Q: What does WC give for HfZrAu2 in P4mm?
A: The atomic volume is 19.3 Å³ per atom.

Q: What does PET-MAD-S 1.6 (machine-learned potential) give for Al2WO6 in P-31m (at 10 GPa)?
A: The atomic volume is 9.0 Å³ per atom.

Task: estimate the LDA result for Pt3TeS5 in Cm, no. 8.
Answer: atomic volume 18.5 Å³ per atom

Q: What does PET-MAD-S 1.6 (machine-learned potential) give for Zr3N2 in R-3m, no. 166 (pressurized to 4.5 GPa)?
A: The atomic volume is 14.5 Å³ per atom.

Task: estimate the HSE06 result for Hf2WN3 in Immm, no. 71.
Answer: atomic volume 11.0 Å³ per atom

Q: What does TM give for Nb3Ru4Ag in I4/mmm, no. 139?
A: The atomic volume is 15.5 Å³ per atom.

Q: What does r2SCAN+SOC give for D022 NbPd3 in I4/mmm (-1.5% biaxial strain in the (110) plane)?
A: The atomic volume is 15.0 Å³ per atom.
Measurements on unstrained NbPd3 (I4/mmm) find a volume of 15.01 Å³/atom (diffraction).

Task: estimate the PBEsol result for TaMn4Rh in F-43m, no. 216.
Answer: atomic volume 12.0 Å³ per atom

Q: What does HSE06 give for MgZrCo4 in F-43m, no. 216?
A: The atomic volume is 14.3 Å³ per atom.

Task: estimate the r2SCAN result for CaZn7O8 in P3m1.
Answer: atomic volume 12.4 Å³ per atom

Q: What does LDA give for InGa3Al4Sb8 in R3m?
A: The atomic volume is 28.8 Å³ per atom.

Q: What does r2SCAN give for In2AlBi3 in Cm, no. 8?
A: The atomic volume is 28.8 Å³ per atom.

Q: What does rSCAN give for TiOs2Si in Fm-3m, no. 225?
A: The atomic volume is 13.6 Å³ per atom.

Q: What does r2SCAN give for wolframite-type nickel(II) molybdate (-2.4% [100] uniaxial strain) (remark: not the ground state)?
A: The atomic volume is 10.4 Å³ per atom.

Q: What does PET-OMat-S (machine-learned potential) give for NaLiZnS2 in P3m1, no. 156?
A: The atomic volume is 18.7 Å³ per atom.

Q: What does HSE06 give for AlRhF6 in R-3, no. 148?
A: The atomic volume is 11.6 Å³ per atom.

Q: What does LDA give for RbInI2 in C2/c, no. 15 (remark: doubtful)?
A: The atomic volume is 41.7 Å³ per atom.

Task: estimate the HSE06 result for NaGaSe2 in P-3m1, no. 164.
Answer: atomic volume 21.6 Å³ per atom

Q: What does r2SCAN give for Mo2Ru2CoIrSi6 in Fmm2, no. 42?
A: The atomic volume is 15.1 Å³ per atom.

Task: estimate the PET-MAD-S 1.6 (machine-learned potential) result for MgCd2Zn3O6 in P3m1.
Answer: atomic volume 13.2 Å³ per atom

Q: What does r2SCAN+D3(BJ) give for Sn4ZrS4Se6 in P3m1, no. 156?
A: The atomic volume is 24.9 Å³ per atom.

Q: What does r2SCAN+rVV10 give for HfPdAgCd in F-43m, no. 216?
A: The atomic volume is 17.7 Å³ per atom.

Q: What does AM05 give for InSnSb in P3m1?
A: The atomic volume is 28.8 Å³ per atom.

Q: What does LDA give for BSe in R-3m (-1% biaxial strain in the (0001) plane)?
A: The atomic volume is 15.5 Å³ per atom.

Task: estimate the HSE06 result for FeAuF6 in R-3, no. 148 ((10-10) biaxial strain, ε = +1.6%).
Answer: atomic volume 15.0 Å³ per atom

Task: estimate the r2SCAN result for Ti4AlN2S in P-6m2, no. 187.
Answer: atomic volume 12.6 Å³ per atom

Task: estimate the PET-MAD-S 1.6 (machine-learned potential) result for Ta3W2Ti in P3m1, no. 156.
Answer: atomic volume 17.0 Å³ per atom

Q: What does r2SCAN give for SrCaSn2Te2S2 in P2/m?
A: The atomic volume is 30.2 Å³ per atom.

Q: What does PET-OMAD-S (machine-learned potential) give for ZrMoTi2Si4 in Pm, no. 6?
A: The atomic volume is 15.0 Å³ per atom.

Q: What does BLYP give for In3SbTe2 in Immm (at 0.5 GPa)?
A: The atomic volume is 32.7 Å³ per atom.

Q: What does PBEsol give for Hg3Zn2STe4 in Cm?
A: The atomic volume is 29.7 Å³ per atom.

Q: What does LDA give for Cu2GaBS4 in I-42m, no. 121?
A: The atomic volume is 15.6 Å³ per atom.